DFT results

With PBE0-1/3, we obtain for CsBr3 (space group R-3m) a calculated width of the largest electronic gap close to EF of 4.764 eV and a calculated energy gap between occupied and unoccupied states of 4.764 eV.

Calculations on MgCd3Zn2O6 (space group Cm) with r²SCAN+rVV10 yield a calculated width of the largest electronic gap close to EF of 0.727 eV and a calculated energy gap between occupied and unoccupied states of 0.727 eV.

Experiment gives undoped HgO (Pnma) a band gap of 2.21 eV (300 K). With DD-RSH-CAM, we obtain for P substituting for O in HgO (space group P3221) (1 in 12) a calculated width of the largest electronic gap close to EF of 1.867 eV, a calculated energy gap between occupied and unoccupied states of 1.867 eV, a net spin magnetic moment per cell of 1 μ_B and a maximum atom-resolved spin moment of 0.305 μ_B.

With hybrid DFT (HSE06), we obtain for the Cu_{Zn} defect in ZnIn3AsTe4 (space group P1) (1/4 substitution) (remark: doubtful: the k-mesh, or the interpolation on it, may be too coarse) a calculated width of the largest electronic gap close to EF of 1.292 eV.

When undoped Ta2O5 (Amm2) is measured, the band gap is 4.0 eV (powder, diffuse reflectance). With HSEsol, we obtain for Sb substituting for Ta in Ta2O5 (space group Pmmn) (6.25% Sb) a calculated width of the largest electronic gap close to EF of 3.697 eV and a calculated energy gap between occupied and unoccupied states of 3.697 eV.

Calculations on the neutral Cu_{i} defect in Ga3P2As (space group Cc) (36-atom supercell) with r²SCAN+D3(BJ) yield a calculated width of the largest electronic gap close to EF of 1.240 eV and a calculated energy gap between occupied and unoccupied states of 0.000 eV.

With PBEsol+U, we obtain for Ag2AuGaF6 (space group C2/m) a calculated width of the largest electronic gap close to EF of 1.219 eV and a calculated energy gap between occupied and unoccupied states of 1.219 eV.

With PBE0-1/3, we obtain for the neutral Vac_{C} defect (site 3 of 3) in GaSi3C3N (space group Pm) (32-atom supercell) (remark: doubtful) a calculated width of the largest electronic gap close to EF of 2.679 eV.

With hybrid DFT (HSE06), we obtain for Cs5HBr4 (space group Fmmm) a calculated width of the largest electronic gap close to EF of 3.683 eV and a calculated energy gap between occupied and unoccupied states of 3.683 eV.

With HSEsol, we obtain for the neutral In_{Al} defect (5-fold site) in Sc3InAl2N6 (space group Cm) (36-atom supercell) a calculated width of the largest electronic gap close to EF of 2.514 eV and a calculated energy gap between occupied and unoccupied states of 2.514 eV.

With r²SCAN+rVV10, we obtain for AgAlSiTe4 (space group I-4) a calculated width of the largest electronic gap close to EF of 1.484 eV and a calculated energy gap between occupied and unoccupied states of 1.484 eV.

Calculations on a neutral Cd vacancy in CdHg3Se3Te (space group R3m) (32-atom cell) with hybrid DFT (HSE06) yield a calculated width of the largest electronic gap close to EF of 0.380 eV and a calculated energy gap between occupied and unoccupied states of 0.000 eV.

When undoped CuAlTe2 (chalcopyrite, I-42d) is measured, the band gap is 2.06 eV (300 K). Calculations on the Hf_{Cu} defect in chalcopyrite CuAlTe2 (1/10 substitution) with hybrid DFT (HSE06) (remark: doubtful) yield a calculated width of the largest electronic gap close to EF of 1.058 eV.

Calculations on the Zn_{Mn} defect in La3MnAlS7 (space group P63) (1/4 substitution) with DFT (PBEsol) (remark: not the ground state) yield a calculated width of the largest electronic gap close to EF of 0.597 eV and a calculated energy gap between occupied and unoccupied states of 0.597 eV.

Calculations on the B_{Si} defect in Cu2ZnSiS2Se2 (space group Fmm2) (1/4 substitution) with DFT (PBEsol) yield a calculated width of the largest electronic gap close to EF of 0.904 eV and a calculated energy gap between occupied and unoccupied states of 0.000 eV.

Experimentally, SnO2 (Pbcn) has a band gap of 3.74 eV (film, optical transmission). With hybrid DFT (HSE06), we obtain for the P_{O} defect in alpha-PbO2-type SnO2 (space group Pbcn) (1/16 substitution) a calculated width of the largest electronic gap close to EF of 1.204 eV and a calculated energy gap between occupied and unoccupied states of 0.000 eV.

With r²SCANh, we obtain for the neutral Vac_{Cd} defect (4-fold site) in Cd2Sn3ZnO6 (space group Cm) (24-atom supercell) a calculated width of the largest electronic gap close to EF of 0.984 eV and a calculated energy gap between occupied and unoccupied states of 0.984 eV.

Measurements on undoped Na2Ca2C3O9 (Amm2) find an optical gap of 6.05 eV (powder, UV cutoff edge in diffuse reflectance). Calculations on the Cl_{O} defect (site 3 of 4) in shortite Na2Ca2C3O9 (doped with 11.1% chlorine) with hybrid DFT (HSE06) yield a calculated width of the largest electronic gap close to EF of 3.199 eV, a calculated energy gap between occupied and unoccupied states of 3.199 eV, a net spin magnetic moment per cell of 1 μ_B and a maximum atom-resolved spin moment of 0.219 μ_B.

Calculations on the neutral O_{i} defect in ordered In0.4Al0.6N (space group I-4m2) (50-atom supercell) with hybrid DFT (HSE06) yield a calculated width of the largest electronic gap close to EF of 2.659 eV and a calculated energy gap between occupied and unoccupied states of 2.659 eV.

Calculations on a neutral Y interstitial in YMoN3 (space group Ama2) (30-atom cell) with hybrid DFT (HSE06) yield a calculated width of the largest electronic gap close to EF of 1.196 eV and a calculated energy gap between occupied and unoccupied states of 0.000 eV.

With DFT (r2SCAN), we obtain for the P_{N} defect (next to 2 Al and 4 Y) in Y3Sc2AlN6 (space group Cm) (doped with 8.33% phosphorus) a calculated width of the largest electronic gap close to EF of 0.702 eV and a calculated energy gap between occupied and unoccupied states of 0.702 eV.

With optB86b-vdW, we obtain for Ga substituting for Sn in SnSb2Te4 (space group R-3m) (14.3% Ga) a calculated width of the largest electronic gap close to EF of 0.230 eV and a calculated energy gap between occupied and unoccupied states of 0.000 eV.

With TASK, we obtain for the Ge_{P} defect (site 2 of 2) in Al7P6Sb (space group R3) (1/24 substitution) a calculated width of the largest electronic gap close to EF of 1.756 eV and a calculated energy gap between occupied and unoccupied states of 0.000 eV.

With DFT (PBEsol), we obtain for BiSeO (space group I4/mmm) a calculated width of the largest electronic gap close to EF of 0.296 eV and a calculated energy gap between occupied and unoccupied states of 0.296 eV.

Experimentally, undoped CdSnP2 (I-42d) has a band gap of 1.17 eV. Calculations on Mg substituting for Sn in chalcopyrite CdSnP2 (space group I-42d) (1 in 8) with hybrid DFT (HSE06) yield a calculated width of the largest electronic gap close to EF of 1.183 eV and a calculated energy gap between occupied and unoccupied states of 0.000 eV.

Calculations on the neutral Vac_{O} defect (site 2 of 3) in Y2ZrO5 (space group C2/c) (32-atom supercell) with r²SCAN+D3(BJ) yield a calculated width of the largest electronic gap close to EF of 3.195 eV and a calculated energy gap between occupied and unoccupied states of 1.194 eV.

With hybrid DFT (HSE06), we obtain for the Sb_{Te} defect (site 1 of 2) in CdZn3S2Te2 (space group P3m1) (1/8 substitution) (remark: doubtful) a calculated width of the largest electronic gap close to EF of 0.735 eV, a net spin magnetic moment per cell of 0.000 μ_B and a maximum atom-resolved spin moment of 0.000 μ_B.

With DFT (r2SCAN), we obtain for Cd8S4SeTe3 (space group P1) a calculated width of the largest electronic gap close to EF of 0.583 eV and a calculated energy gap between occupied and unoccupied states of 0.583 eV.

With hybrid DFT (HSE06), we obtain for ordered Mg0.5Zn0.5S (space group Pmn21) a calculated width of the largest electronic gap close to EF of 3.930 eV and a calculated energy gap between occupied and unoccupied states of 3.930 eV.

With DFT (r2SCAN), we obtain for the neutral Vac_{Te} defect in Mg2Al2Se3Te2 (space group P-3m1) (63-atom supercell) a calculated width of the largest electronic gap close to EF of 1.447 eV and a calculated energy gap between occupied and unoccupied states of 1.447 eV.

With TM, we obtain for ordered MgS0.25Te0.75 (space group Pmn21) a calculated width of the largest electronic gap close to EF of 2.673 eV and a calculated energy gap between occupied and unoccupied states of 2.673 eV.

Calculations on the Ba_{Hf} defect in HfGeO4 (space group I41/a) (1/4 substitution) with RS-DDH yield a calculated width of the largest electronic gap close to EF of 4.264 eV, a calculated energy gap between occupied and unoccupied states of 0.798 eV, a net spin magnetic moment per cell of 2 μ_B and a maximum atom-resolved spin moment of 0.348 μ_B.